First-principles data

α-calcium pentafluoroaluminate; G0W0 with the Bethe-Salpeter equation (from r2SCAN); computed G0W0+BSE optical gap: 10.81 eV; lowest direct excitonic transition energy from G₀W₀ and the Bethe–Salpeter equation: 10.81 eV; computed Eb of the optical-gap exciton: 1.67 eV
Li3BN2 (lithium boronitride) (space group P42/mnm); G0W0 with the Bethe-Salpeter equation (from r2SCAN) (remark: estimated for the indirect exciton, with the direct one at 5.48 eV); computed G0W0+BSE optical gap: 4.95 eV
ScGaN2 (space group Pmc21); G0W0 with the Wannier-Mott model (from r2SCAN) (remark: with the binding by the Wannier-Mott model); computed G0W0+BSE optical gap: 3.63 eV; lowest direct excitonic transition energy from G₀W₀ and the Bethe–Salpeter equation: 3.66 eV
zircon-type scandium orthovanadate (space group I41/amd); G0W0 with the Bethe-Salpeter equation (from r2SCAN); computed G0W0+BSE optical gap: 4.07 eV; lowest direct excitonic transition energy from G₀W₀ and the Bethe–Salpeter equation: 4.07 eV; computed Eb of the optical-gap exciton: 0.61 eV [measured: optical gap 3.49 eV (77 K, lowest band of the luminescence excitation spectrum)]
AsPO5 (space group P212121); G0W0 with the Bethe-Salpeter equation (from r2SCAN); computed G0W0+BSE optical gap: 5.04 eV; lowest direct excitonic transition energy from G₀W₀ and the Bethe–Salpeter equation: 5.06 eV; computed Eb of the optical-gap exciton: 0.87 eV
LiMgAs (space group F-43m); G0W0 with the Wannier-Mott model (from r2SCAN) (remark: estimated for the indirect exciton, with the direct one at 3.01 eV, and with the binding by the Wannier-Mott model); computed G0W0+BSE optical gap: 2.51 eV
BeAl2SiN4 (space group I-42m); G0W0 with the Bethe-Salpeter equation (from r2SCAN); computed G0W0+BSE optical gap: 5.26 eV; lowest direct excitonic transition energy from G₀W₀ and the Bethe–Salpeter equation: 5.26 eV; computed Eb of the optical-gap exciton: 0.25 eV
rock-salt NaCl (space group Fm-3m); G0W0 with the Bethe-Salpeter equation (from r2SCAN); computed G0W0+BSE optical gap: 7.55 eV; lowest direct excitonic transition energy from G₀W₀ and the Bethe–Salpeter equation: 7.55 eV; computed Eb of the optical-gap exciton: 0.98 eV [measured: band gap 8.8 eV (cubic)]
pyrite-type zinc diselenide (space group Pa-3); G0W0 with the Wannier-Mott model (from r2SCAN) (remark: estimated for the indirect exciton, with the direct one at 2.02 eV, and with the binding by the Wannier-Mott model); computed G0W0+BSE optical gap: 1.70 eV
InVO2(SeO3)2 (space group Pm); G0W0 with the Bethe-Salpeter equation (from r2SCAN); computed G0W0+BSE optical gap: 2.47 eV; lowest direct excitonic transition energy from G₀W₀ and the Bethe–Salpeter equation: 2.47 eV; computed Eb of the optical-gap exciton: 1.22 eV
Sr2GaTaO6 (strontium gallium tantalate) (space group I4/m); G0W0 with the Bethe-Salpeter equation (from r2SCAN); computed G0W0+BSE optical gap: 5.39 eV; lowest direct excitonic transition energy from G₀W₀ and the Bethe–Salpeter equation: 5.39 eV; computed Eb of the optical-gap exciton: 0.95 eV
chalcopyrite lithium gallium ditelluride; G0W0 with the Wannier-Mott model (from r2SCAN) (remark: with the binding by the Wannier-Mott model); computed G0W0+BSE optical gap: 2.93 eV; lowest direct excitonic transition energy from G₀W₀ and the Bethe–Salpeter equation: 2.93 eV [measured: band gap 2.41 eV (chalcopyrite, single crystal, 298 K)]